DFT results

RPBE run on manganese monophosphide (MnP), (001)-oriented slab, about 9 Å thick, with antimony in place of the outermost phosphorus finished: magnetic moment = 1.07 Bohr magnetons per atom
MACE-MPA-0 (machine-learned potential) run on Pb3Cd2SeTe4 in R-3m (remark: without LO-TO splitting) finished: highest-frequency Γ mode without LO–TO splitting = 130 cm-1
optB88-vdW run on ordered InSb0.75As0.25 in P-43m (remark: doubtful: the k-mesh, or the interpolation on it, may be too coarse) finished: Debye temperature from elastic constants = 163.1 K
PBE+D3(BJ) run on ordered W0.75Mo0.25Se2 in P-6m2, arsenic on the selenium site (As_Se) (site 1 of 4), 1-in-24 replacement (remark: doubtful) finished: net μ_spin per cell = 0.224 Bohr magnetons, largest on-site spin moment = 0.033 Bohr magnetons
PW91 run on ordered Ga1.5Al0.5O3 in R3, neutral oxygen-site vacancy (V_O) (site 1 of 2), 40 atoms per supercell finished: calculated maximum gap around the Fermi energy = 2.555 eV, calculated highest occupied to lowest unoccupied eigenvalue gap = 2.555 eV [experimental value: Ga1.5Al0.5O3 (alloy, monoclinic beta, C2/m): band gap 5.15 eV (film, XPS energy loss onset)]
PBEsol run on TaNbN2 in Imm2, (100) surface, 4.4 Å film finished: work function = 4.04 eV
PBEsol run on magnesium metavanadate (MgV2O6) in C2/m, (110) surface plane, film 9.8 angstroms in thickness finished: calculated band gap = 2.47 eV
r2SCAN run on boron monoarsenide (BAs), neutral arsenic-site vacancy (V_As) in a sheet, 32 atoms per supercell finished: electron affinity (EA) = 4.69 eV
LDA run on (100) GaFe2As surface in P21, film 4.5 angstroms in thickness (remark: doubtful) finished: electronic density of states near the Fermi level (within about 0.2 eV) = 1.382 states/eV per atom
PBE run on indium metal (In) in Im-3m, (111) surface plane, film 5.5 angstroms in thickness finished: surface energy per unit area = 0.32 J/m2 [experimental value: In (I4/mmm): mean surface energy 0.63 J/m² (generally measured just below the melting point)]
PBEsol run on ordered Mg0.5Zn0.5O in Cmmm, neutral magnesium interstitial (Mg_i), 32 atoms per supercell finished: calculated maximum gap around the Fermi energy = 1.101 eV, calculated highest occupied to lowest unoccupied eigenvalue gap = 1.101 eV [experimental value: Mg0.5Zn0.5O (alloy): band gap 4.5 eV (film)]
PET-OMat-S+D3(BJ) (machine-learned potential) run on ordered ZrS1.5Se0.5 in P3m1, chlorine on the sulfur site (Cl_S) (site 1 of 3), 1-in-12 replacement finished: ΔE_sub = -0.57 eV
SevenNet-l3i5 (machine-learned potential) run on ThOSe in P4/nmm, (100) surface, 6.0 Å film finished: surface energy per unit area = 1.00 J/m2
rSCAN run on ordered SnS1.25Se0.75, ultrathin sheet (remark: doubtful) finished: electron affinity (EA) = 5.18 eV
PW91 run on Al2Mg, (11-20)-oriented slab, ~7 Å thick ({110} of the parent cubic lattice) (remark: doubtful) finished: electronic density of states near the Fermi level (within about 0.2 eV) = 0.517 states/eV per atom
SevenNet-0 (machine-learned potential) run on Al2TaTi in Amm2, neutral tantalum-site vacancy (V_Ta) (site 3 of 3), relative to the pure elements, supercell of 24 atoms finished: energy of formation = 1.67 eV
PET-OMAD-S+D3(BJ) (machine-learned potential) run on (11-20) CuPt-ordered In0.5Ga0.5P surface in R3m, film 4.1 angstroms in thickness finished: surface energy per unit area = 0.87 J/m2
PBEsol run on TlBiCl4 in Cmmm, (010) surface, 10.1 Å film finished: electron affinity (EA) = 4.64 eV
r2SCAN run on Al2Ga3InAs6 in Pm finished: hole eff. mass (directional harmonic avg.) = 0.163 m_0, mixing enthalpy with respect to Pm In2AlAs3 and Pm Ga2AlAs3 = 11.15 meV atom⁻¹
PBEsol run on CdGePAs in R3m finished: unit-cell parameter a = 4.102 Å, c-axis lattice parameter = 19.93 Å, crystallographic density Dx = 4.991 g/cc, nearest-neighbor distance averaged over all atoms = 2.390 Å, separation of the closest pair of atoms = 2.262 Å
PET-OMat-S (machine-learned potential) run on ordered Hf0.25Ti0.75 in Imm2 finished: formation energy per atom = 0.04 eV/atom
PBE run on NiAl in R-3m finished: electronic density of states near the Fermi level (within about 0.4 eV) = 0.439 states/eV per atom, unscreened plasma energy averaged over polarisation directions = 7.109 eV, ħω_p,ab = 7.078 eV, unscreened plasma frequency along c = 7.170 eV, product of resistivity and electron mean free path, averaged over directions = 7.381 10⁻¹⁶ Ω m², resistivity–mean free path product in the basal plane = 7.436 10⁻¹⁶ Ω m²
PBE run on Sr2HfZrO6 in I4/m, (100) surface, 5.8 Å film finished: calculated band gap = 3.55 eV
PBE+D3(BJ) run on TiSnS4 in C2/m, sheet, 1 layer finished: nearest-neighbor distance averaged over all atoms = 2.473 Å, thickness t measured between outermost atomic centres = 2.923 Å, unit-cell parameter a = 3.516 Å, cell parameter along the b axis = 6.221 Å